Na4WO5 (space group I4); SevenNet-l3i5 (machine-learned potential); volume 13.4 Å³ per atom
BaHfSb<sub>2</sub>O<sub>8</sub> (space group P-3m1); CHGNet 0.3.0 (machine-learned potential); volume 18.6 Å³ per atom
BaLaAlO<sub>4</sub> (barium lanthanum aluminum oxide) (space group I4mm); optB88-vdW (remark: doubtful); hole mass (harmonic mean over directions) 1.302 m_e
Cr-Al compound CrAl (space group Fd-3m), biaxial ε<sub>∥</sub> = +1.5%, (110) plane; DFT (r2SCAN); net magnetic moment 0.00 μB per atom
AlB<sub>2</sub>N<sub>3</sub> (space group P-3m1); hybrid DFT (HSE06); theoretical band gap 1.39 eV
Ta3V4 (space group I4/mmm); hybrid DFT (HSE06); formation energy 0.02 eV per atom
C<sub>22</sub>H<sub>12</sub>S<sub>2</sub> (space group P2<sub>1</sub>), 2 GPa; rMS-RPBEl; hole mass (harmonic mean over directions) 2.080 m_e
Bi2WO6 (space group C2/m), -4.5% uniaxial strain along [010]; AK13 (remark: doubtful); mean electron effective mass 1.84 electron masses
C<sub>16</sub>H<sub>22</sub>Br<sub>6</sub>F<sub>2</sub>N<sub>2</sub>Sn (space group P-1); r2SCAN+D3(BJ); theoretical smallest direct gap 2.514 eV [observed: optical gap = 2.58 eV]
C15 ZrMo2 (space group Fd-3m); DFT (LDA); density of states within about 0.2 eV of the Fermi level 0.544 states/eV per atom
B<sub>2</sub>Al<sub>3</sub>N<sub>4</sub>P (space group I-4m2); PBEsol+D3(BJ); volume 9.6 Å³ per atom
Pd-Al compound Pd<sub>7</sub>Al (space group I4/mmm), biaxial ε<sub>∥</sub> = -0.8%, (001) plane; MEAM (force field); energy relative to the unstrained cell 0.864 meV/atom; mean in-plane stress, positive in tension -1.128 GPa
Ni5CuAl4 (space group P4/mmm); BEEF-vdW (remark: without LO-TO splitting); highest zone-center phonon frequency 347 cm⁻¹
Au<sub>5</sub>Mn<sub>2</sub>Sb (gold manganese antimonide) (space group I4/mmm); DFT (r2SCAN); volume 18.1 Å³ per atom
ScZrP<sub>2</sub> (scandium zirconium phosphide) (space group Imma); DFT-PBEsol; volume 17.9 Å³ per atom
B<sub>5</sub>PBi<sub>2</sub>Sb<sub>2</sub> (space group I-4m2); DFT (r2SCAN); density 7.024 g/cm³; mean distance to the nearest neighbour 2.230 Å; lattice constant a 3.672 Å; lattice constant c 26.18 Å; mean distance from the Bi site to its 4 nearest neighbours 2.325 Å